Computed values

With DFT-r2SCAN, we obtain for Au15Ag20Cr (No. 25) a density of 13.74 g/cm³, an energy above competing phases of 26 meV/atom, a cohesive energy of 3.17 eV/atom and a states at Fermi level of 0.23 per eV per atom.

With r2SCAN+rVV10, we obtain for In31PdTe16Se32 (No. 1) (remark: the magnetic order is undecided) a largest atomic moment of 0.37 μB, a magnetisation of 0.00 T and a lead of parallel spins over the best other order of -1 meV per magnetic atom.

Calculations on Ga3Nb2 (No. 43) with DFT-r2SCAN yield a bulk modulus of 157 GPa.

With DFT-HSE06, we obtain for Ag2MoO4 (P-1) a calculated least direct gap of 2.73 eV and a calculated band gap with spin-orbit coupling of 2.66 eV. Measurements on Ag2MoO4 (Fd-3m) find an optical gap of 3.38 eV (the highest of five samples, the lowest being 3.30 eV, at an unstated temperature, by diffuse reflectance, on a powder).

Calculations on RuSbS (No. 14) with DFT-HSE06 yield a calculated band gap of 1.54 eV.

With DFT-r2SCAN, we obtain for Nb8Pr7CaO32 (No. 5) a formation energy of -3.31 eV per atom.

Calculations on NpTaO4 (C2/c) with DFT-r2SCAN yield a formation energy of -3.36 eV per atom.

Calculations on LiMg2GaTe4 (I-42m) with r2SCAN+rVV10 yield a formation energy of -0.86 eV per atom.

Calculations on the (1 0 0) surface plane of RuSn7Cd8Cu16Te16S16 (No. 42) with r2SCAN+rVV10 yield a surface energy of 0.52 J/m².

Calculations on the (10-10) surface plane of Rh3Sb2 (No. 187) with DFT-r2SCAN yield a surface energy of 1.13 J/m².

With DFT-r2SCAN, we obtain for the (211) surface of Ge2BSb (I-42d) a surface energy of 0.99 J/m².

With DFT-r2SCAN, we obtain for tetragonal V5Si3 a density of 5.41 g/cm³, an energy above competing phases of 35 meV/atom, a cohesive energy of 5.26 eV/atom and a states at Fermi level of 0.51 per eV per atom. As measured, it has a density of 5.27 g/cm³.

With band alignment in G0W0 (on r2SCAN's bands), we obtain for the (0 1 0) surface plane of SnGeTe2 (No. 6) an ionisation energy by G0W0 of 4.78 eV and an electron affinity by G0W0 at the most stable face of 4.50 eV.

Calculations on Ti6Ni7Ga16 (Fm-3m) (temperature: 1200) with PET-MAD corrected by r2SCAN, by classical dynamics yield a mean linear thermal expansion from 300 K to 1200 K in dynamics under a potential corrected by DFT of 17.9 10⁻⁶/K.

With DFT-r2SCAN, we obtain for the (11-2) surface of SrBi2 (P21/m) a surface energy of 0.46 J/m².

Calculations on the (01-12) surface of Mn3WO6 (R-3) (on: cation) with r2SCAN+U yield an adsorption energy of NH3 on a metal or metalloid ion of -1.28 eV.

With DFT-r2SCAN, we obtain for the (0 1 1) surface plane of Ni2La2O5 (No. 15) (remark: perhaps lowered by a distortion) a surface energy of 1.24 J/m².

With DFT-r2SCAN, we obtain for PdGd (No. 221) a largest atomic moment of 7.12 μB, a magnetisation of 0.00 T, a size of the spin polarisation at Fermi level of 0.00 % and a lead of parallel spins over the best other order of -5 meV per magnetic atom. Measurements on PdGd (CrB type, Cmcm) find a saturation magnetisation of 2.02 T (polycrystal, 3.95 K, vibrating sample magnetometer).

With DFT-r2SCAN, we obtain for TlPt5P (No. 123) a magnetic moment of 0.00 μB per atom.

Calculations on the (0 1 0) surface plane of Ni4Co3Zr2 (No. 69) with DFT-r2SCAN yield a surface energy of 2.47 J/m².

With DFT-r2SCAN, we obtain for SnAuCa (No. 44) a bulk modulus of 62 GPa.

Calculations on CuCo4Ti3 (No. 166) with DFT-r2SCAN yield a largest atomic moment of 1.19 μB, a magnetisation of 0.00 T, a size of the spin polarisation at Fermi level of 0.00 % and a lead of parallel spins over the best other order of -27 meV per magnetic atom.

Calculations on Nb3S4 (No. 176) with r2SCAN+rVV10 yield a formation energy of -1.31 eV per atom.

With DFT-r2SCAN, we obtain for AlB2-type ZrB2 (no spin) a volume of 10.3 Å³ per atom. Experimentally, ZrB2 (P6/mmm) has a volume of 10.18 Å³/atom (diffraction).